First-principles data

Calculations on NaPb2S4Y in P2/m with DFT (LDA) yield a mean atomic volume of 23.0 Å³ per atom.
With r2SCAN+SOC, we obtain for lead(II) telluride in Pm-3m (pressure: 1.5 GPa) a mean atomic volume of 30.5 Å³ per atom. When PbTe (Fm-3m) at ambient pressure is measured, the volume is 33.61 Å³/atom (298 K, diffraction).
Calculations on Hf3RhFe2Al3 in P-62m with optPBE-vdW yield a mean atomic volume of 16.1 Å³ per atom.
With DFT-PBEsol, we obtain for Al3GeSc2Si in P1 a mean atomic volume of 17.0 Å³ per atom.
Calculations on CuPdTi4 in Cmmm with DFT-PBEsol yield a mean atomic volume of 15.3 Å³ per atom.
Calculations on O7Si2VZr in C2 (magnetic ordering: ferromagnetic) with DFT-PBEsol yield a mean atomic volume of 11.6 Å³ per atom.
With rev-vdW-DF2, we obtain for PdPt5S12 in C2/m a mean atomic volume of 19.2 Å³ per atom.
Calculations on C4Cu2KRb in P-4m2 (pressure: 6 GPa) with DFT-PBEsol yield a mean atomic volume of 18.2 Å³ per atom.
Calculations on BrCl3Cs2Cu in I4mm with DFT (LDA) yield a mean atomic volume of 28.1 Å³ per atom.
Calculations on rock-salt tin(II) selenide (NaCl-type starting structure) with rev-vdW-DF2 yield a mean atomic volume of 27.3 Å³ per atom. Experimentally, it has a volume of 27.27 Å³/atom (diffraction).
Calculations on Ge4PbSn7 in P3m1 with GFN1-xTB (tight binding) yield a mean atomic volume of 30.8 Å³ per atom.
Calculations on Mn4Ni5 in I4/mmm (-1.5% equibiaxial strain in (001)) with DFT-PBEsol (remark: not the ground state) yield a mean atomic volume of 11.0 Å³ per atom.
Calculations on LuMn2Sn2 in I4/mmm (-1.5% equibiaxial strain in (100)) with DFT-PBEsol (remark: not the ground state) yield a mean atomic volume of 20.0 Å³ per atom.
With DFT-r2SCAN, we obtain for IrNiSr2 in R3m a mean atomic volume of 30.8 Å³ per atom.
Calculations on Ag3Ti2 in I4/mmm (pressure: 15 GPa) with HSEsol yield a mean atomic volume of 15.2 Å³ per atom.
With DFT-HSE06, we obtain for AlPt2Ti in P4/mmm a mean atomic volume of 14.6 Å³ per atom.
With PET-MAD-S 1.6 (machine-learned potential), we obtain for CGeSi6 in Amm2 (uniaxially strained by +0.75% along [001]) a mean atomic volume of 17.7 Å³ per atom.
Calculations on Sr2AgTl in P21/m with DFT-r2SCAN yield a mean atomic volume of 34.2 Å³ per atom.
Calculations on silver aluminium telluride in Amm2 with DFT-PBEsol yield a mean atomic volume of 30.3 Å³ per atom. Experimentally, AgAlTe2 (I-42d) has a volume of 29.31 Å³/atom (diffraction).
With rVV10, we obtain for C18H8S4 in P2_1/c a mean atomic volume of 11.6 Å³ per atom. Experimentally, it has a volume of 12.03 Å³/atom (296 K, diffraction).
With DFT-r2SCAN, we obtain for AsNb3P3Ta in Cm (pressure: 5 GPa) a mean atomic volume of 15.9 Å³ per atom.
With r2SCAN+D3(BJ), we obtain for CS2 in Cmce (at 0.5 GPa) a mean atomic volume of 24.1 Å³ per atom.
With MACE-MPA-0 (machine-learned potential), we obtain for CuHfPb in Pnma (+2% equibiaxial strain in (100)) (remark: doubtful: it relaxed to a cell whose proportions differ from the given one's by over 8%) a mean atomic volume of 20.1 Å³ per atom.
Calculations on MnPd4Sc in F-43m with DFT-PBEsol yield a mean atomic volume of 16.2 Å³ per atom.